r²SCAN+rVV10 predicts that C6H8Cl4N4Pt (No. 15) has an average volume per atom of 12.6 Å³ per atom. In the lab, it shows a volume of 12.89 Å³/atom (120 K, diffraction).

r²SCAN+U predicts that BaNi2(PO4)2 (No. 148) has an average volume per atom of 12.0 Å³ per atom. In experiments on BaNi2(PO4)2 (R-3), the volume is 11.98 Å³/atom (173 K, diffraction).

r²SCAN gives KTlHg2F8 (No. 10) an average volume per atom of 15.4 Å³ per atom.

r²SCAN gives NaZn3(CO3)4 (R32) an average volume per atom of 10.2 Å³ per atom.